r²SCAN+D3(BJ) predicts that a nanosheet of Mo3W2S9Se (No. 8) (1 layer thick) (remark: doubtful) has a hole mass (harmonic mean over directions) of 2.762 m_e.
BLYP gives NiCo4Ru5 (No. 83) (remark: doubtful: it includes the strain energy of another functional's geometry) a formation energy of 0.24 eV per atom.
TASK gives YMgO4 (No. 8) (remark: doubtful: the average over energy may be far from the value at the Fermi level itself, and can even change the other way) a density of states within about 0.4 eV of the Fermi level of 0.674 states/eV per atom.
BLYP predicts that Cu substituting for Al in γ-TiAl (P4/mmm) (1 in 16) has a density of states within about 0.4 eV of the Fermi level of 0.922 states/eV per atom.
LDA predicts that a sheet of BiIn3Te6 (P21/m) (1 layer) (remark: doubtful: it includes the strain energy of another functional's geometry) has a formation energy of -0.17 eV per atom.
SCAN predicts that N substituting for C (site 1 of 2) in Hf4AlC3 (P63/mmc) (16.7% N) has a density of states within about 0.4 eV of the Fermi level of 0.269 states/eV per atom.
HSE predicts that CuCsF3 (No. 127) has a largest spin moment on one atom of 0.824 μB.
r²SCAN gives Ni4Pd5 (0 0 1) (No. 71) (t_film = 10.8 Å) a work function of 4.81 eV.
WC gives a Co_Ta[0] center in CoTa2Ti2 (No. 139) (25 atoms per supercell) (remark: doubtful: the average over energy may be far from the value at the Fermi level itself, and can even change the other way) a density of states within about 0.4 eV of the Fermi level of 1.059 states/eV per atom.
r²SCAN gives La2Pd6Sn (P-3m1) a volume of 20.0 Å³ per atom.
r²SCAN predicts that CrLiRb2Br6 (No. 164) has a net magnetic moment of 0.30 μB per atom.
In experiments on Cu3P2O8 (P-1), the ordered moment is 0.68 μB (for Cu). TASK predicts that Cu3P2O8 (R3) (remark: not the ground state) has a largest spin moment on one atom of 0.681 μB.
vdW-DF2 gives a Cu_Zn center (3-fold site) in WZn2MgO6 (No. 146) (site fraction 1/8) a net spin moment of the cell of 1 μB and a largest spin moment on one atom of 0.589 μB.
HSE predicts that C substituting for P in a sheet of CaPS3 (1 in 6) (remark: doubtful: the cell's symmetry or starting geometry may have kept it from a lower structure) has a theoretical widest gap near the Fermi level of 2.550 eV, a theoretical gap between filled and empty levels of 1.055 eV and a largest spin moment on one atom of 0.198 μB.
HSE12s gives an Al_La[0] center (site 1 of 4) in Sn2AlLa9 (No. 123) (24 atoms per supercell) a density of states within about 0.4 eV of the Fermi level of 0.940 states/eV per atom.
HSE gives Rb5ClI4 (No. 71) a theoretical band gap of 4.82 eV.
HSE gives a V_Cs[0] center in Cu3K2CsSb2 (No. 166) (32 atoms per supercell) a theoretical widest gap near the Fermi level of 1.191 eV and a theoretical gap between filled and empty levels of 0.000 eV.
PET-OMat-S (machine-learned potential) predicts that a Te_Si center in BaSi2 (No. 212) (site fraction 1/16) has a substitution energy of -0.26 eV.
In experiments on ScN (Fm-3m), the volume is 11.46 Å³/atom (diffraction). LDA predicts that zinc-blende ScN has a volume of 13.8 Å³ per atom.
r²SCAN predicts that Ba2Li4AsP3 (No. 38) has a bulk modulus of 45 GPa.
r²SCAN+rVV10 predicts that the (110) surface of wolframite-type MgMoO4 (P2/c) (3.6 Å film) has an electron affinity of 3.22 eV.
HSE12 predicts that CuYO3 (1 0 0) (No. 62) (t_film = 12.4 Å) has a theoretical smallest direct gap of 2.252 eV.
N12 predicts that an In_i[0] center in InScGe2O7 (No. 5) (supercell size: 33 atoms, reference: pure elements) (remark: doubtful: it includes the strain energy of another functional's geometry) has a formation energy of 3.96 eV.
r²SCAN gives Bi3Ca3As2PSe3 (No. 8) a volume of 26.8 Å³ per atom.
r²SCAN gives Te substituting for Ni in LaNiO3 (R-3c) (12.5% Te) a lattice constant a of 5.550 Å, a lattice constant c of 13.25 Å, a mean distance from the doped site to its 6 nearest neighbours of 1.912 Å and a change in volume per atom of 4.629 %.
vdW-DF2 predicts that Co3RhRu3 (11-20) (No. 160) (t_film = 6.5 Å) has a work function of 4.47 eV.
HSE gives Mo4W3Nb4 (No. 12) a theoretical band gap of 0.00 eV.
GGA-PBEsol predicts that TiZr2HfSi8 (No. 38) has a bulk modulus of 137 GPa.
SCAN+rVV10 gives a Rh_Mg center (site 1 of 2) in Mg2SiO4 (No. 164) (site fraction 1/12) a net spin moment of the cell of 1 μB and a largest spin moment on one atom of 0.894 μB.
AM05 predicts that GaAuMg6 (1 0 0) (No. 139) (t_film = 9.8 Å) has a density of states within about 0.2 eV of the Fermi level of 0.347 states/eV per atom.
r²SCAN+SOC predicts that a neutral Ti-on-Mo antisite in Ti3MoAl2 (P-3m1) (54-atom cell) has a density of states within about 0.4 eV of the Fermi level of 0.584 states/eV per atom.
r²SCAN predicts that the (11-20) surface of BaYZn2Ge2 (P-3m1) (8.5 Å film) has a surface energy of 0.97 J/m².